* WGeSi [Cm], +2% biaxial strain in the (001) plane: LDA density of states within about 0.2 eV of the Fermi level 0.216 states/eV per atom
* Ta2RbO5 [Cmmm]: r2SCAN density of states within about 0.4 eV of the Fermi level 0.174 states/eV per atom
* HfCoPt2Si4 [Pm]: PET-OMat-S (machine-learned potential) (remark: without LO-TO splitting) top optical phonon 433 cm⁻¹
* AlSc6YN8 [C2/m]: PET-OMat-S (machine-learned potential) volume 11.6 Å³ per atom
* ordered Ta0.5Nb0.5N [P3m1]: LAK (remark: doubtful: it includes the strain energy of another functional's geometry) energy of formation -1.20 eV per atom
* ordered MgSn0.5Ge0.5N2 [Pc]: PET-MAD-S 1.6 (machine-learned potential) volume 12.9 Å³ per atom
* ordered Cu2Sb0.5As0.5 [P4mm]: PET-MAD-S 1.6 (machine-learned potential) (remark: without LO-TO splitting) top optical phonon 209 cm⁻¹
* ordered Ba0.5Sr0.5HfO3 [Cmmm], -0.75% uniaxial strain parallel to [100]: AM05 calculated band gap 3.55 eV
* ordered In0.2Ga0.6Al0.2Sb0.2As0.8 [Cm]: r2SCAN mean distance from the Sb site to its 4 nearest neighbours 2.634 Å
* MgBeSe2 [P63mc]: HSE06@PBE calculated band gap 3.56 eV
* SnZnO2 [Cm]: LDA (remark: doubtful) hole mass (harmonic mean over directions) 1.698 m_e
* Zn3STe2 [P3m1]: PBEsol hole mass (harmonic mean over directions) 0.185 m_e, shear modulus (Hill average) 25.56 GPa, Young's modulus (Hill average) 66.55 GPa, elastic constant C11 94.24 GPa, elastic constant C12 37.52 GPa
* In5P4As [I-4m2], -0.75% biaxial strain in the (001) plane: r2SCAN hole mass (harmonic mean over directions) 0.145 m_e, energy relative to the unstrained cell 0.926 meV/atom, mean in-plane stress, positive in tension -0.701 GPa
* CuCoSeTe, sheet: rSCAN energy of formation -0.08 eV per atom
* ordered Sc0.75In0.25N [C2/c]: PBE (remark: doubtful: it includes the strain energy of another functional's geometry) energy relative to the C2/m order with 42% unlike pairs -0.476 meV/atom
* C15 Pd2Sr, with the lattice vectors of CaPd2: r2SCAN mean distance to the nearest neighbour 2.872 Å, mean distance from the Sr site to its 16 nearest neighbours 3.219 Å
* ZrLi [Pm-3m], on the lattice of ZrRu: MACE-MPA-0 (machine-learned potential) longitudinal speed of sound in a polycrystal 4.735 km/s, transverse speed of sound in a polycrystal 2.536 km/s, elastic Debye temperature 324.1 K
* ordered GeSe0.4Te0.6 [R-3m], at 1.5 GPa: TPSS volume 24.5 Å³ per atom
* Mo2SSe2Te [P3m1]: PBE+D3(BJ) volume 20.1 Å³ per atom
* AgHF2 [R-3m]: PBEsol mean electron mass 0.56 electron masses
* ordered Cd0.5Hg0.5Te [P3m1], at 1 GPa: MACE-MPA-0+D3(BJ) (machine-learned potential) volume 34.3 Å³ per atom
* Al4AgNi2Ru [R-3m]: PET-OMat-S (machine-learned potential) lowest optical phonon at the zone centre (negative if imaginary) 82.05 cm⁻¹
* GaBN2 [P3m1]: LDA hole mass (harmonic mean over directions) 0.723 m_e
* Ti3Hf2SiCN3 [Imm2], at 6 GPa: PBEsol density of states within about 0.2 eV of the Fermi level 0.396 states/eV per atom
* Ag3Zn [Pm-3m]: PBEsol (remark: without LO-TO splitting) top optical phonon 179 cm⁻¹
* ordered W0.5Mo0.5N [Pmm2], -2.4% uniaxial strain parallel to [001]: PBEsol longest distance from W to its first shell of neighbours 2.178 Å, mean transverse strain 0.594 %
* Ga3PAsBi [Imm2]: MACE-MPA-0 (machine-learned potential) shear modulus (Hill average) 25.74 GPa, Young's modulus (Hill average) 66.96 GPa
* AlGa6As6Sb [Cm], +1.6% biaxial strain parallel to (001): GFN1-xTB (tight binding) energy relative to the unstrained cell 3.522 meV/atom, mean in-plane stress, positive in tension 1.417 GPa
* NbAs [I41md]: SevenNet-l3i5 (machine-learned potential) lowest optical phonon at the zone centre (negative if imaginary) 129.0 cm⁻¹
* LuIn3 [Pm-3m]: r2SCAN density 9.068 g/cm³, mean distance to the nearest neighbour 3.228 Å, lattice constant a 4.565 Å, mean distance from the Lu site to its 12 nearest neighbours 3.228 Å [observed: a = 4.553 Å (diffraction)]
* RuWNiAl [F-43m]: PBE calculated band gap 0.00 eV
* ordered ZnSe0.5Te0.5 [P3m1]: AM05 volume 26.2 Å³ per atom